Simulation summary

InGa3BBi5 (R3m, #160) / PBEsol / DOS near E_F (about ±0.2 eV): 0.162 states/eV per atom
Zr2Te (Cmcm), +3% biaxial strain in the (010) plane / optB88-vdW / DOS near E_F (about ±0.2 eV): 0.779 states/eV per atom
Li5PSe (P4/mmm, #123) / MACE-MPA-0 (machine-learned potential) / C44: 45.81 GPa / Poisson's ratio (Voigt–Reuss–Hill average): 0.203 / polycrystalline P-wave velocity: 6.116 km s⁻¹ / transverse wave speed c_T in a polycrystalline solid: 3.732 km s⁻¹ / Debye temperature from elastic constants: 492.8 K
Ga2Zn3Se6 (R3, #146), ε_biax = +1% in the (10-10) plane / r2SCAN / volume per atom: 24.3 Å^3/atom
wolframite-type NiMoO4 (P2/c), at 20 GPa / HSE06 / theoretical bandgap: 2.66 eV [experiment: NiMoO4 (P2/c) at ambient pressure: band gap = 1.7 eV (polycrystal, 295 K, optical reflectance edge)]
Sc3Sb2Te (P63/mmc, #194), under uniaxial strain of +1% in the [1-100] direction / r2SCAN / volume per atom: 25.7 Å^3/atom
FeCsI2Br (C2/m, #12), ++− spin pattern / HSE06 / maximum site-projected spin moment: 3.506 μB / energy referenced to the calculation started from parallel spins: -0.563 meV per Fe atom
LiNbO3-type ZnGeO3 (R3c), -1.6% biaxial strain in the (11-20) plane / r2SCAN / lattice parameter along the a axis: 4.981 Å / c lattice constant: 12.86 Å / volumetric mass density: 6.619 g/cm^3 / ⟨d_NN⟩: 1.883 Å / minimum first-shell coordination distance d_min of O: 1.858 Å / longest O–X distance (X = first-shell neighbor): 1.978 Å
CaMgZn2Se4 (P1) / MACE-MPA-0 (machine-learned potential) / G_VRH: 10.85 GPa / Hill-averaged Young's modulus: 29.15 GPa / Γ-point frequency of the computational cell's topmost phonon branch: 269.0 cm-1 / energy relative to the Amm2 ordering: -8.087 meV per atom / Poisson's ratio (Voigt–Reuss–Hill average): 0.344 / polycrystalline P-wave velocity: 3.456 km s⁻¹
Ga2In5SbN8 (P3m1, #156) / r2SCAN / volumetric mass density: 6.583 g/cm^3 / ⟨d_NN⟩: 2.088 Å / lattice parameter along the a axis: 3.461 Å / c lattice constant: 23.04 Å / average of the 4 shortest interatomic distances from the Sb site: 2.291 Å
Ni5Rh4Co2 (P-1, #2) / HSE06 / net magnetization: 1.18 μB/atom
CoSb2O6 (P-31m, #162) / PET-OMat-S (machine-learned potential) / bulk modulus: 120 GPa
zincblende MgTe, at 1.5 GPa / HSE06 / lattice parameter along the a axis: 6.379 Å / volumetric mass density: 3.888 g/cm^3 / ⟨d_NN⟩: 2.762 Å / minimum first-shell coordination distance d_min of Te: 2.762 Å / longest Te–X distance (X = first-shell neighbor): 2.762 Å / ΔV/V: -3.646 % [experiment: MgTe (wurtzite, P63mc) at ambient pressure: density = 3.85 g/cm³; MgTe (zincblende, F-43m) at ambient pressure: a = 6.42 Å]
NbIr2Al5 (I4/mmm) / r2SCAN / volume per atom: 14.9 Å^3/atom
AlIn3P2Sb2 (Amm2, #38), uniaxial [100] strain of +2%, laterally clamped / PBE0 (remark: doubtful: the run may have ended in a false, metastable or unconverged electronic or spin state) / theoretical bandgap: 0.23 eV
C40 TaSi2 (P6422, #181) / PBEsol / E_form: -0.58 eV/atom [experiment: formation enthalpy = -28.5 kcal/mol (hexagonal, 298 K)]
Rh12Mn2WCr (I4/mmm, #139) / r2SCAN / lattice parameter along the a axis: 7.627 Å / c lattice constant: 7.609 Å / volumetric mass density: 11.86 g/cm^3 / ⟨d_NN⟩: 2.676 Å
Pb7Se6Te (R3m) / r2SCAN / effective mass of electrons: 0.43 m₀
VS2H (R3m, #160) / CHGNet 0.3.0+D3(BJ) (machine-learned potential) (remark: doubtful: it relaxed to a cell whose proportions differ from the given one's by over 8%) / volume per atom: 12.3 Å^3/atom
Cr2Nb2TaN5 (Imm2, #44), at 15 GPa / PET-OMat-S (machine-learned potential) / volume per atom: 9.6 Å^3/atom
C5H5ClIN (P21/m), -0.75% uniaxial strain along [001] / GW (G0W0@r2SCAN) / theoretical minimum direct band gap: 4.703 eV
GaLiS2 (Fdd2, #43) / SOGGA / theoretical bandgap: 3.09 eV [experiment: GaLiS2 (Pna21): band gap = 3.93 eV (300 K, optical absorption)]
MoNbTi2Se8 (Cm, #8), +1.5% biaxial strain parallel to (100), zero out-of-plane strain / r2SCAN+rVV10 / theoretical bandgap: 0.00 eV
CrSi (Pm-3m, #221) / r2SCAN / volume per atom: 12.0 Å^3/atom [experiment: CrSi (P213): volume = 12.33 Å³/atom (diffraction)]